DFT results

ZrVW2 in P4/mmm, on the lattice of NbVW2 by DFT-r2SCAN => N(E) within ~0.2 eV of EF 1.108 states/eV per atom, average band velocity magnitude at EF 4.751 10⁵ m/s, direction-averaged Drude plasma frequency 7.623 eV, ωp (basal plane) 7.820 eV, bare c-axis plasma frequency ωp,c 7.214 eV, directionally averaged resistivity–mean free path product 5.135 10⁻¹⁶ Ω m²
ScAgPtZn in F-43m, on the lattice of ScRhPtZn by MS1 => N(E) within ~0.2 eV of EF 0.422 states/eV per atom, average band velocity magnitude at EF 7.229 10⁵ m/s
palladium ditelluride in P-3m1, -2.25% uniaxial strain parallel to [0001] by DFT (LDA) => N(E) within ~0.2 eV of EF 0.479 states/eV per atom, average band velocity magnitude at EF 6.768 10⁵ m/s, strain energy Es 2.208 meV per atom, σ_uniaxial (tensile > 0) -1.349 GPa
WRu3 in P63/mmc, in the TaRu3 lattice by DFT-r2SCAN => N(E) within ~0.2 eV of EF 1.051 states/eV per atom
Ta5NbC3 in P3m1 by DFT-HSE06 => N(E) within ~0.2 eV of EF 0.206 states/eV per atom
Hf2ZnCu in P4/mmm by rMS-RPBEl => N(E) within ~0.2 eV of EF 1.065 states/eV per atom, average band velocity magnitude at EF 2.274 10⁵ m/s
VAg2 in P6/mmm by v2-sregTM (remark: not the ground state; doubtful) => N(E) within ~0.2 eV of EF 0.655 states/eV per atom, average band velocity magnitude at EF 2.663 10⁵ m/s
L21 TiMn2Si by r²SCAN+rVV10 (remark: doubtful) => N(E) within ~0.2 eV of EF 0.641 states/eV per atom, average band velocity magnitude at EF 2.522 10⁵ m/s, spin polarization around the Fermi energy -99.55 %, largest single-site spin moment (m_max) 1.360 μ_B
MgYScPt2 in I-4m2 by mBEEF => N(E) within ~0.2 eV of EF 0.679 states/eV per atom
Ti2MoC in C2/m by DFT-r2SCAN => N(E) within ~0.2 eV of EF 0.684 states/eV per atom, average band velocity magnitude at EF 3.165 10⁵ m/s, direction-averaged Drude plasma frequency 4.453 eV, directionally averaged resistivity–mean free path product 10.60 10⁻¹⁶ Ω m²
TaAl in P213 by DFT-PBEsol => N(E) within ~0.2 eV of EF 0.817 states/eV per atom
ordered PtSi0.5Ge1.5 in P3m1 by MS0 => N(E) within ~0.2 eV of EF 0.384 states/eV per atom
beta1-Cu3Al in Fm-3m, -0.75% uniaxial strain along [111] by DFT-PBEsol => N(E) within ~0.2 eV of EF 0.265 states/eV per atom, average band velocity magnitude at EF 11.74 10⁵ m/s, strain energy Es 0.600 meV per atom, σ_uniaxial (tensile > 0) -2.222 GPa
TiNbGeC in P-6m2 by DFT-PBEsol => N(E) within ~0.2 eV of EF 0.561 states/eV per atom, G_VRH 89.09 GPa, Young's modulus E in the Hill approximation 230.8 GPa, C11 268.5 GPa, C12 143.7 GPa, C13 142.8 GPa
Sc2SiSe in P4/mmm by MS-B86bl => N(E) within ~0.2 eV of EF 0.221 states/eV per atom, average band velocity magnitude at EF 4.892 10⁵ m/s
NiAs-type NbS in P63/mmc, -3% biaxial strain in the (10-10) plane by DFT-PBEsol => N(E) within ~0.2 eV of EF 0.578 states/eV per atom, average band velocity magnitude at EF 5.658 10⁵ m/s, strain energy Es 26.91 meV per atom, mean biaxial stress (tension positive) -10.25 GPa
PtNi in R-3m by r²SCAN+rVV10 => N(E) within ~0.2 eV of EF 0.625 states/eV per atom, average band velocity magnitude at EF 5.516 10⁵ m/s, spin polarization around the Fermi energy -42.95 %, largest single-site spin moment (m_max) 0.981 μ_B [lab value: Ni0.5Pt0.5 (alloy, Fm-3m): ordered moment 0.28 μB (for Ni, magnetic diffuse neutron scattering)]
KSeS7 in Cm by vdW-DF3-opt2 => N(E) within ~0.2 eV of EF 0.309 states/eV per atom
MgYPd4 in F-43m by WC => N(E) within ~0.2 eV of EF 0.418 states/eV per atom
CuIn5 in P4/mmm, in the AuIn5 lattice by DFT-r2SCAN => N(E) within ~0.2 eV of EF 0.422 states/eV per atom
Zr4CuGa in I422 by DFT (LDA) => N(E) within ~0.2 eV of EF 1.068 states/eV per atom
AlHfIr2 in Fm-3m, on the lattice of MgHfIr2 by AM05+SOC => N(E) within ~0.2 eV of EF 0.806 states/eV per atom, average band velocity magnitude at EF 2.994 10⁵ m/s
Mn2Bi in P4/nmm by AM05 (remark: not the ground state) => N(E) within ~0.2 eV of EF 1.131 states/eV per atom, spin polarization around the Fermi energy -19.74 %, largest single-site spin moment (m_max) 3.015 μ_B
Ir5Al4Ge in P4/mmm, +1% uniaxial strain parallel to [110] by HISS (remark: doubtful) => N(E) within ~0.2 eV of EF 0.184 states/eV per atom